DFT results

| compound | space group | system | functional | remark | result | experimental value |
|---|---|---|---|---|---|---|
| NiGeO3 | R-3 | - | r2SCAN | - | shear modulus 105 GPa; Young's modulus 271 GPa | - |
| Li2AgF6 | P42/mnm | - | r2SCAN | - | net moment 0.00 μB/atom | - |
| NaYTe2 | I41/amd | - | r2SCAN+rVV10 | - | density 4.98 g/cm³; energy above competing phases 41 meV/atom; cohesive energy 4.16 eV/atom | - |
| LaYNiMnO6 | P21 | - | r2SCAN | - | volume 11.2 Å³/atom | - |
| K3TiCl2F4 | I-4m2 | - | r2SCAN+U | - | largest atomic moment 0.70 μB; magnetisation 0.00 T; lead of parallel spins over the best other order -24 meV per magnetic atom | - |
| Ti6HCl12 | R-3 | - | r2SCAN+rVV10 | - | volume 19.5 Å³/atom | - |
| CaNi(SeO3)2 | P-1 | - | r2SCAN+U | the magnetic order is undecided | largest atomic moment 1.71 μB; magnetisation 0.00 T; lead of parallel spins over the best other order 0.0 meV per magnetic atom | - |
| double perovskite Mn3TeO6 | - | - | r2SCAN | - | net moment 0.00 μB/atom | - |
| Cs2RhOCl5 | Cmcm | - | r2SCAN+rVV10 | - | energy of formation -1.46 eV/atom | - |
| Cs2NaI3 | Pnma | - | HSEsol | - | net moment 0.00 μB/atom | - |
| Y2TlAs | P63/mmc | - | a learned potential | - | height above the crystal of the lowest other structure that a search finds, as a learned potential, and not DFT, relaxes both -34 meV per atom | - |
| Li5CoN3 | C2/m | spin polarization neglected | r2SCAN | - | density 2.84 g/cm³; cohesive energy 3.36 eV/atom; states at Fermi level 0.338 per eV per atom | - |
| SrMnP2 | Cccm | - | r2SCAN | - | largest atomic moment 3.50 μB; magnetisation 0.00 T; size of the spin polarisation at Fermi level 0.0 %; lead of parallel spins over the best other order -175.5 meV per magnetic atom | - |
| HgUSe | I4/mmm | - | PBE | - | calculated band gap 0.00 eV | - |
| KNi2Se3 | R-3m | - | PBE | - | energy of formation -0.54 eV/atom | - |
| Mn2SiO4 | Pc | - | r2SCAN | - | largest atomic moment 3.96 μB; magnetisation 0.00 T; lead of parallel spins over the best other order -126.8 meV per magnetic atom | Mn2SiO4 (tephroite, Pnma): ordered moment 2.56 μB (single crystal, for Mn, 20 K, M1 site, antiferromagnetic component, in applied magnetic field, polarized neutron diffraction) |
| BiHg3I3 | R3m | - | r2SCAN+rVV10 | - | energy of formation -0.23 eV/atom | - |
| Pt5P2 | C2/c | - | PBE | - | bulk modulus 155 GPa | - |
| W2IrC | P-6m2 | - | PBE | - | energy of formation -0.17 eV/atom | - |
| Cu4Mn5F18 | P1 | - | r2SCAN | - | volume 12.0 Å³/atom | - |
| Mg6Co7 | R-3m | - | PBE | - | volume 14.4 Å³/atom | - |
| LiVF4 | P21/c | - | r2SCAN+U | - | energy of formation -3.21 eV/atom | - |
| 1T-NiTe2 | P-3m1 | - | r2SCAN+rVV10 | - | density 7.68 g/cm³; cohesive energy 3.55 eV/atom; states at Fermi level 0.52 per eV per atom | density 7.65 g/cm³ (CdI2 type, powder, pycnometric density, pycnometry) |
| beta-SiBr4 | - | - | r2SCAN+D4 | - | volume 34.1 Å³/atom | volume 33.91 Å³/atom (147 K, diffraction) |
| NiIrF7 | Imma | - | r2SCAN+U | - | energy of formation -1.87 eV/atom | - |
| ThRhSn | P-62m | - | r2SCAN | - | density 11.13 g/cm³; energy above competing phases -117 meV/atom; cohesive energy 5.86 eV/atom; states at Fermi level 0.22 per eV per atom | - |
| Ba2La2Mn4O11 | Pmmm | - | r2SCAN+U | - | net moment 0.00 μB/atom | - |
| NiMnSb2O6 | R3 | - | PBE | - | density 6.16 g/cm³; energy above competing phases 127 meV/atom; cohesive energy 4.47 eV/atom | - |
| BeB2O4 | Cc | - | HSE06, of the electrons alone, at long wavelengths | - | refractive index 1.699; birefringence 0.006 | - |
| Cu2ZnO4 | Fd-3m | (100) surface | learned potential, on a structure that it relaxed and DFT didn't | - | adsorption energy of H by a learned potential, which relaxed the structure -2.45 eV; adsorption energy of OH by a learned potential, which relaxed the structure 0.96 eV; adsorption energy of OOH by a learned potential, which relaxed the structure 4.16 eV | - |
| CuSe2O5 | C2/c | - | r2SCAN+rVV10 | - | volume 15.0 Å³/atom | volume 13.97 Å³/atom (292 K, diffraction) |
| KNbSe2 | P-6m2 | - | r2SCAN+rVV10 | - | net moment 0.00 μB/atom | - |